C$_2$NbSi (Cm, No. 8); PBE (remark: doubtful: the cell and its end members may not have kept one structure); formation energy referenced to the P63mc phases of SiC and NbC: 388.0 meV/atom
BiNaSSe(11$\bar{2}$0) slab (R3m, No. 160), film 6.1 angstroms in thickness; PBEsol; electron affinity (EA): 3.96 eV
Al$_2$GaN$_6$Sc$_3$ (C2/m, No. 12); PBEsol; hole eff. mass (directional harmonic avg.): 0.271 m₀; isotropic shear modulus μ (Hill approximation): 162.2 GPa; Hill-averaged Young's modulus: 390.0 GPa; maximum zone-centre vibrational frequency of the computational cell: 669.0 1/cm; formation energy referenced to the P4/mmm phases of ScAlN$_2$ and ScGaN$_2$: -0.275 meV/atom
CdNa$_2$Se$_4$Sn(010) slab (C2/m, No. 12), film 9.9 angstroms in thickness; PBEsol; specific surface energy: 0.39 J/m²
AlAs$_2$In$_4$P$_2$Sb (C2, No. 5); PBE+D3(BJ); electron effective mass: 0.03 m₀
CoHfNiSi$_2$ (I$\bar{4}$m2, No. 119); MACE-MPA-0 (machine-learned potential); average volume per atom: 13.6 Å³/atom
GaAlBAs3 (P3m1), Si substituting for Ga, 1 in 9; PET-OMat-S (machine-learned potential); energy of substitution: 0.57 eV
SSeW (R3m, No. 160), sheet, 2-layer; MACE-MPA-0+D3(BJ) (machine-learned potential); energy of cleavage: 0.54 J/m²
tetragonal rutile O$_2$V(001) slab, film 7.0 angstroms in thickness; PBEsol+U (remark: doubtful); E$_{vac}$ − E$_{VBM}$: 5.21 eV
MnP-type NiSi(001) slab, film 11.0 angstroms in thickness; PBEsol; average nearest-neighbour interatomic distance: 2.258 Å; geometric slab thickness excluding atomic radii: 9.565 Å; shortest interatomic distance: 2.222 Å
As$_7$Sb (Pm, No. 6), neutral antisite Sb on the As sublattice (site 5 of 7), in the antimony-rich limit, using a cell of 64 atoms; PBE (remark: doubtful: it includes the strain energy of another functional's geometry); E$_{form}$: 0.36 eV
C$_6$PbSi$_5$ (P3m1, No. 156); PBE; lattice parameter along the a axis: 3.197 Å; c-axis length: 15.87 Å
CHfN$_2$Nb$_2$ (P$\bar{3}$m1, No. 164); PBEsol; lattice parameter along the a axis: 3.149 Å; c-axis length: 7.672 Å
Al$_3$Ga$_2$P$_5$ (Imm2, No. 44), neutral antisite Ga on the Al sublattice (site 2 of 2), cell size N$_{atoms}$ = 30; PBEsol; mean outward displacement of first-shell atoms from the defect site: -0.004 Å; maximum atomic displacement in the host lattice: 0.005 Å
MoN$_3$W$_2$ (P$\bar{6}$m2, No. 187); r²SCAN+rVV10; D(E) averaged from about 0.4 eV below to about 0.4 eV above E$_F$: 0.513 states/eV per atom
zinc-blende GaSb (F-43m), (110) surface, 12.8 Å film; PET-OMat-S (machine-learned potential); specific surface energy: 0.44 J/m²
Hg3Cd2SeTe4 (Cm); Stillinger-Weber (force field); isotropic shear modulus μ (Hill approximation): 17.55 GPa; Hill-averaged Young's modulus: 46.49 GPa; maximum zone-centre vibrational frequency of the computational cell: 227.1 1/cm; ν$_H$: 0.325; longitudinal sound velocity v$_l$ (polycrystalline): 3.059 km s⁻¹; isotropic aggregate V$_S$: 1.559 km s⁻¹
Cu3Au-type Cu$_3$Pt(111) slab, film 4.3 angstroms in thickness; PBEsol (remark: doubtful: it includes the strain energy of another functional's geometry); specific surface energy: 1.77 J/m²
Cs2BrCl (P4/mmm); PBEsol; mass per unit volume: 4.392 g/cm³; average nearest-neighbour interatomic distance: 3.604 Å; average distance from Cl to its 8 nearest neighbors: 3.604 Å; average distance from Br to its 8 nearest neighbors: 3.604 Å
GaInP$_2$(11$\bar{2}$0) slab (P3m1, No. 156), film 6.0 angstroms in thickness; HSE06@PBE; calculated smallest direct gap: 2.091 eV [experiment: bulk GaInP2 (alloy, F-43m): band gap 1.9 eV (295 K)]
AlGa$_3$In$_4$N$_8$ (Cm, No. 8), neutral vacancy on the In sublattice (site 1 of 4), cell size N$_{atoms}$ = 32; PBEsol; net μ$_{spin}$ per cell: 2.998 μB; highest spin magnetic moment among all atomic sites: 0.505 μB
AsSb (R3m, No. 160); PBEsol; D(E) averaged from about 0.2 eV below to about 0.2 eV above E$_F$: 0.073 states/eV per atom
HfMnO$_3$ (R3c, No. 161), neutral vacancy on the Hf sublattice, cell size N$_{atoms}$ = 40; LDA; net μ$_{spin}$ per cell: 0.000 μB; highest spin magnetic moment among all atomic sites: 3.852 μB
PbSSnTe (R3m, No. 160), Te-site Bi, 1 in every 7 substituted; SevenNet-l3i5 (machine-learned potential); energy of substitution: 0.98 eV